Q: What does r2SCAN+D3 give for half-Heusler ZrNiSn (F-43m)?
A: The enthalpy of formation is -0.8 eV per atom.

Q: What does PBE+D3 give for MnWO4 (P2/c) (remark: D3 may have made this false)?
A: The enthalpy of formation is -2.0 eV per atom.
In the lab, it shows a formation enthalpy of -1305 kJ/mol (monoclinic, 298 K).

Q: What does r2SCAN+rVV10, corrected for spin-orbit coupling give for Rb<sub>3</sub>Sb<sub>2</sub>Br<sub>9</sub> (P-3m1, no. 164)?
A: The enthalpy of formation is -1.3 eV per atom.

Q: What does hybrid DFT (HSE06) give for permingeatite (Cu<sub>3</sub>SbSe<sub>4</sub>)?
A: The enthalpy of formation is -0.3 eV per atom.
Experiment gives it a formation enthalpy of -178.6 kJ/mol (powder, 298 K, EMF).

Q: What does hybrid DFT (HSE06) give for claudetite (As<sub>2</sub>O<sub>3</sub>)?
A: The enthalpy of formation is -1.2 eV per atom.
When it is measured, the formation enthalpy is -313 kcal/mol for As4O6, or -1.36 eV/atom (monoclinic, 298 K).

Q: What does HSE06+D3 give for beta-MgMoO<sub>4</sub> (remark: D3 may have made this false)?
A: The enthalpy of formation is -2.3 eV per atom.
When it is measured, the formation enthalpy is -2.419 eV/atom (monoclinic, 298 K).

Q: What does MACE-MPA-0 (a learned potential that was trained on PBE), at its own relaxed structure and not DFT's give for Heusler Ni<sub>2</sub>HfAl?
A: The enthalpy of formation is -0.6 eV per atom.
Experimentally, it has a formation enthalpy of -232.8 kJ/mol (high-temperature direct synthesis calorimetry).

Task: estimate the optB86b-vdW result for matlockite-type SrClF (P4/nmm, no. 129).
Answer: enthalpy of formation -3.5 eV per atom

Q: What does hybrid DFT (HSE06) give for MoPt (Pmma, no. 51)?
A: The enthalpy of formation is -0.4 eV per atom.

Q: What does PBE+D3 give for HfNiSn half-Heusler?
A: The enthalpy of formation is -0.6 eV per atom.

Q: What does r2SCAN+rVV10 give for wurtzite CuH?
A: The enthalpy of formation is 0.1 eV per atom.
Experimentally, it has a formation enthalpy of 5.1 kcal/mol (298 K).

Q: What does vdW-DF-cx give for rock-salt KF?
A: The enthalpy of formation is -2.8 eV per atom.
In experiments on it, the formation enthalpy is -569.5 kJ/mol (298 K).

Q: What does BEEF-vdW give for K2AgIn3Se6 (C2/c)?
A: The enthalpy of formation is -0.8 eV per atom.

Task: estimate the HSE06+D3 result for rock-salt NaF (Fm-3m).
Answer: enthalpy of formation -2.9 eV per atom
Measurements on NaF (Fm-3m) find a formation enthalpy of -575.4 kJ/mol (298 K, NIST-JANAF thermochemical tables).

Task: estimate the r2SCAN+D4 result for Sc<sub>5</sub>Si<sub>3</sub> (P6<sub>3</sub>/mcm, no. 193).
Answer: enthalpy of formation -0.8 eV per atom
When it is measured, the formation enthalpy is -0.9316 eV/atom (solute-solvent drop calorimetry at 1473 K).

Task: estimate the vdW-DF2 result for WB<sub>4</sub> (P6<sub>3</sub>/mmc, no. 194).
Answer: enthalpy of formation -0.1 eV per atom

Q: What does PBE+D3 give for Ga<sub>4</sub>SnS<sub>7</sub> (Pc, no. 7) (remark: D3 may have made this false)?
A: The enthalpy of formation is -0.7 eV per atom.

Task: estimate the DFT (PBEsol) result for K2EuGeSe5 (P21/c).
Answer: enthalpy of formation -1.0 eV per atom

Q: What does BEEF-vdW give for In<sub>4</sub>(P<sub>2</sub>S<sub>6</sub>)<sub>3</sub> (P2<sub>1</sub>/c, no. 14)?
A: The enthalpy of formation is -0.4 eV per atom.

Task: estimate the optB88-vdW result for Ni<sub>3</sub>B (Pnma, no. 62).
Answer: enthalpy of formation -0.2 eV per atom
In experiments on it, the formation enthalpy is -88.9 kJ/mol (orthorhombic, 298 K).

Q: What does DFT (r2SCAN) give for Cs<sub>2</sub>CdGe<sub>3</sub>Se<sub>8</sub> (P2<sub>1</sub>2<sub>1</sub>2<sub>1</sub>, no. 19)?
A: The enthalpy of formation is -0.8 eV per atom.

Q: What does r2SCAN0 give for Ag<sub>2</sub>Nb(S<sub>2</sub>)(P<sub>2</sub>S<sub>6</sub>) (Pnma, no. 62)?
A: The enthalpy of formation is -0.6 eV per atom.

Q: What does revPBE give for cubic Na<sub>2</sub>MoO<sub>4</sub>?
A: The enthalpy of formation is -2.0 eV per atom.
Experimentally, Na2MoO4 (Fd-3m) has a formation enthalpy of -1470 kJ/mol (solution calorimetry).

Task: estimate the optB88-vdW result for chalcopyrite ZnGeAs<sub>2</sub> (I-42d, no. 122).
Answer: enthalpy of formation -0.2 eV per atom
When it is measured, the formation enthalpy is -73.2 kJ/mol.

Q: What does BLYP give for AuIn<sub>2</sub> (Fm-3m, no. 225)?
A: The enthalpy of formation is -0.3 eV per atom.
In experiments on AuIn2 (Fm-3m), the formation enthalpy is -18 kcal/mol (298.15 K).

Task: estimate the hybrid DFT (HSE06) result for CaTaO<sub>2</sub>N (Pmc2<sub>1</sub>, no. 26).
Answer: enthalpy of formation -2.5 eV per atom

Task: estimate the PET-OMATPES (a learned potential that was trained on r2SCAN), at its own relaxed structure and not DFT's result for D024 TiPd<sub>3</sub>.
Answer: enthalpy of formation -0.7 eV per atom
As measured, TiPd3 (P63/mmc) has a formation enthalpy of -260 kJ/mol.

Task: estimate the DFT (PBE) result for orpiment (As<sub>2</sub>S<sub>3</sub>) (remark: it relaxed far from the starting structure).
Answer: enthalpy of formation -0.1 eV per atom
As measured, As2S3 (P21/c) has a formation enthalpy of -83 kJ/mol (orpiment, single crystal, 298 K).

Q: What does revPBE give for Ir2S3 (Pbcn)?
A: The enthalpy of formation is -0.3 eV per atom.
Experimentally, Ir2S3 (Pbcn) has a formation enthalpy of -234 kJ/mol, or -0.485 eV/atom.

Task: estimate the PET-OMATPES (a learned potential that was trained on r2SCAN), at its own relaxed structure and not DFT's result for C15 LaPt2 (Fd-3m).
Answer: enthalpy of formation -1.2 eV per atom

Q: What does PET-OMat (a learned potential that was trained on PBE), at its own relaxed structure and not DFT's give for Zn2SiO4 (R-3)?
A: The enthalpy of formation is -2.0 eV per atom.
When it is measured, the formation enthalpy is -1642 kJ/mol (trigonal).

Task: estimate the DFT (PBEsol) result for HoAu2 (I4/mmm).
Answer: enthalpy of formation -0.9 eV per atom